| crystal | space group | system | experimental value | theory | remark | result |
|---|---|---|---|---|---|---|
| RbPbI3 | #62 | - | - | HSE06 | - | calculated min. direct gap 3.19 eV |
| BeCrO4 | #82 | nonmagnetic calculation | - | PBE | - | ρ_calc 2.05 g/cm3; cohesive energy of the solid 5.45 eV per atom |
| Na5AuAs2 | P63/mmc | - | - | r2SCAN+rVV10 | - | volume 24.5 Å3/atom |
| Ag2HgBr4 | I-4 | - | - | r2SCAN+rVV10 | - | formation enthalpy -0.43 eV per atom |
| BaMn2SiP | I4mm | - | - | r2SCAN | - | formation enthalpy -0.68 eV per atom |
| Tl2SrO4 | Pnma | - | - | r2SCAN | - | clamped-ion permittivity ε∞ computed with the r2SCAN functional 5.94 |
| MnRuOs3 | P2/m | - | - | r2SCAN | - | net magnetic moment μ 0.00 μ_B/atom |
| C-type AlP3O9 | - | - | - | r2SCAN | - | clamped-ion permittivity ε∞ computed with the r2SCAN functional 2.56 |
| YIr2B2C | #139 | - | - | r2SCAN | - | formation enthalpy -0.64 eV per atom |
| NaB3O5 | C2 | - | - | HSE06 | - | calculated band gap Eg 6.31 eV |
| PbBiCuFe2S6 | #8 | - | - | r2SCAN linear response | - | energy width of the spin-wave dispersion from a linear-response (LR) calculation 151 meV; Weiss temperature from linear-response exchange parameters -1051 K; linear-response magnon speed 63.0 km s⁻¹ |
| CsAgF2 | #129 | - | - | r2SCAN+rVV10 | - | formation enthalpy -2.03 eV per atom |
| Cu2GaAlS4 | #82 | - | - | HSE06 | - | calculated min. direct gap 2.66 eV |
| Pa6Ni16Si7 | #225 | - | - | r2SCAN | the magnetic order is undecided | maximum local magnetic moment 0.19 μ_B; magnetic polarization J 0.04 T; Fermi-level spin polarization magnitude 12 % |
| LuAuGe | #186 | - | volume 19.68 Å³/atom (diffraction) | r2SCAN | - | volume 19.9 Å3/atom |
| ScNbO4 | I-4m2 | - | - | HSE06 | - | net magnetic moment μ 0.00 μ_B/atom |
| CeNiOs2B2 | #65 | - | - | r2SCAN | - | ρ_calc 13.14 g/cm3; energy relative to competing phases -21 meV atom⁻¹; cohesive energy of the solid 6.70 eV per atom; total density of states (TDOS) at EF 0.44 per eV per atom |
| NaBiGa2O6 | #146 | - | - | HSE06 | - | calculated band gap Eg 2.21 eV |
| NaCdOF | #129 | - | - | r2SCAN | - | net magnetic moment μ 0.00 μ_B/atom |
| Mg2SeBr2 | #166 | - | - | HSE06+D3 | - | calculated band gap Eg 4.09 eV |
| InGaSiS4 | #23 | - | - | r2SCAN | - | volume 25.8 Å3/atom |
| LaCo2Sb2 | P4/nmm | - | - | PBE | - | formation enthalpy -0.52 eV per atom |
| Na2LiNbO4 | #4 | - | - | r2SCAN | - | energy relative to competing phases 50 meV atom⁻¹ |
| Ta4GeB4C | R3m | - | - | r2SCAN | - | ρ_calc 12.83 g/cm3; energy relative to competing phases 84 meV atom⁻¹; cohesive energy of the solid 7.44 eV per atom; total density of states (TDOS) at EF 0.44 per eV per atom |